With DFT-PBEsol, we obtain for α-stannous pyrophosphate an a-axis lattice constant of 5.203 Å, a cell length b of 9.708 Å, a lattice parameter c of 7.253 Å, a theoretical density of 4.105 g/cc, an average nearest-neighbor distance of 1.640 Å and a β (conventional cell) of 114.7 deg. In the lab, Sn2P2O7 (amorphous) shows a density of 4.009 g/cm³ (289.6 K, amorphous powder). With DFT-PBEsol, we obtain for KNaTiO3 (C2/c) (-3% uniaxial strain along [010]) an a-axis lattice constant of 5.809 Å, a cell length b of 10.66 Å, a lattice parameter c of 5.471 Å, a theoretical density of 3.121 g/cc, an average nearest-neighbor distance of 2.053 Å and a shortest bond length from Na to its first coordination sphere of 2.220 Å. With DFT-PBEsol, we obtain for Pt3PdGe2Si2 (Pm, no. 6) an a-axis lattice constant of 5.699 Å, a cell length b of 3.595 Å, a lattice parameter c of 6.022 Å, a theoretical density of 12.02 g/cc, an average nearest-neighbor distance of 2.452 Å and a β (conventional cell) of 90.07 deg. With DFT-r2SCAN, we obtain for ordered RuGe0.5Si0.5 (P4/mmm, no. 123) (+1% isotropic strain within the (110) plane) an a-axis lattice constant of 2.959 Å, a lattice parameter c of 6.013 Å, a theoretical density of 9.556 g/cc, an average nearest-neighbor distance of 2.542 Å, a shortest bond length from Ru to its first coordination sphere of 2.526 Å and a distance from ruthenium to the furthest atom in its first coordination sphere of 3.121 Å. With DFT-PBEsol, we obtain for Ti4CN3 (Pmmm) (at 3 GPa) an a-axis lattice constant of 2.977 Å, a cell length b of 4.209 Å, a lattice parameter c of 11.92 Å, a theoretical density of 5.459 g/cc and an average nearest-neighbor distance of 2.097 Å. With DFT-PBE, we obtain for 4H-Ge (P63/mmc) (-2.4% biaxial strain in the (0001) plane) an a-axis lattice constant of 3.976 Å, a lattice parameter c of 13.46 Å, a theoretical density of 5.237 g/cc, an average nearest-neighbor distance of 2.455 Å, a shortest bond length from Ge to its first coordination sphere of 2.455 Å and a distance from germanium to the furthest atom in its first coordination sphere of 2.505 Å. In experiments on unstrained Ge (4-layer polytype, P63/mmc), a = 3.99, c = 13.107 Å (powder X-ray diffraction refinement). In experiments on unstrained Ge (cubic, Fd-3m), the density is 5.323 g/cm³ (298 K). Calculations on perovskite-type rubidium niobate (Amm2, no. 38) with DFT-PBEsol yield an a-axis lattice constant of 3.984 Å, a cell length b of 5.794 Å, a lattice parameter c of 5.821 Å, a theoretical density of 5.595 g/cc, an average nearest-neighbor distance of 2.081 Å and a shortest bond length from Nb to its first coordination sphere of 1.868 Å. As measured, it has a = 3.991, b = 5.822, c = 5.864 Å (300 K, diffraction, on the paper's own axes). Calculations on CrSBr (Pmmn) with rev-vdW-DF2 yield an a-axis lattice constant of 3.522 Å, a cell length b of 4.708 Å, a lattice parameter c of 7.978 Å, a theoretical density of 4.116 g/cc, an average nearest-neighbor distance of 2.422 Å and a shortest bond length from S to its first coordination sphere of 2.380 Å. As measured, it has a = 3.503, b = 4.763, c = 7.963 Å (single crystal, 294 K, single-crystal X-ray diffraction, on the paper's own axes) and a density of 4.099 g/cm³ (single crystal, 294 K, X-ray density, single-crystal X-ray diffraction). Calculations on Ba2ZrSnO6 (P4/mmm, no. 123) (pressure: 6 GPa) with DFT-PBE yield an a-axis lattice constant of 5.864 Å, a lattice parameter c of 4.176 Å, a theoretical density of 6.713 g/cc, an average nearest-neighbor distance of 2.245 Å, a shortest bond length from Sn to its first coordination sphere of 2.065 Å and a distance from tin to the furthest atom in its first coordination sphere of 2.088 Å. With rev-vdW-DF2, we obtain for MoVS4 (P-6m2, no. 187) an a-axis lattice constant of 3.164 Å, a lattice parameter c of 12.07 Å, a theoretical density of 4.365 g/cc, an average nearest-neighbor distance of 2.380 Å, a shortest bond length from V to its first coordination sphere of 2.352 Å and a distance from vanadium to the furthest atom in its first coordination sphere of 2.352 Å. Calculations on W2MoGeSi5 (Cm, no. 8) (+2% isotropic strain within the (100) plane) with DFT-r2SCAN yield an a-axis lattice constant of 11.99 Å, a cell length b of 4.660 Å, a lattice parameter c of 4.640 Å, a theoretical density of 8.822 g/cc, an average nearest-neighbor distance of 2.589 Å and a shortest bond length from Mo to its first coordination sphere of 2.576 Å. With DFT-PBE, we obtain for ordered CaW0.5Mo0.5O4 (C2, no. 5) (under uniaxial strain of -2.4% in the [010] direction) an a-axis lattice constant of 11.47 Å, a cell length b of 6.405 Å, a lattice parameter c of 5.009 Å, a theoretical density of 4.783 g/cc, an average nearest-neighbor distance of 1.913 Å and a shortest bond length from W to its first coordination sphere of 1.810 Å.